Computed values

Calculations on monoclinic Hf2N2Po (P2_1/m) with r²SCAN yield a mean atomic volume of 18.7 A^3/atom.
With r²SCAN+rVV10, we obtain for Ba7Cu2Bi (Cmc21) a mean atomic volume of 44.6 A^3/atom.
With HSE, we obtain for rhombohedral FN3SrTh2 (R-3m) a theoretical bandgap energy of 2.26 eV.
Calculations on monoclinic Pd7Si9Y3 (C2) with r²SCAN yield a formation energy per atom of -0.72 eV atom⁻¹.
With r²SCAN+U, we obtain for a neutral Mo vacancy in TaMoO4 (Cmmm) a change in net spin moment caused by a single vacancy of 0.00 Bohr magnetons.
Calculations on Ni3Ga2Si4 (Immm) with r²SCAN yield a theoretical density of 5.86 g cm⁻³, a formation energy ΔEcp relative to the most competing phases of 0 meV atom⁻¹, an atomization energy per atom of 4.64 eV atom⁻¹ and a DOS at the Fermi level of 0.20 per eV per atom.
Calculations on Cs2O (I4/m) with HSE yield a theoretical minimum direct band gap of 1.51 eV and a theoretical E_gap with SO coupling of 1.15 eV. As measured, Cs2O (R-3m) has a smallest direct gap of 2.2 eV (powder, 4.2 K, optical absorption) and an optical gap of 1.65 eV (an indirect edge, at 4.2 K, by optical absorption).
With r²SCAN, we obtain for the orthorhombic Ga2Zr (112) surface (Imma) a work function φ of 4.35 eV.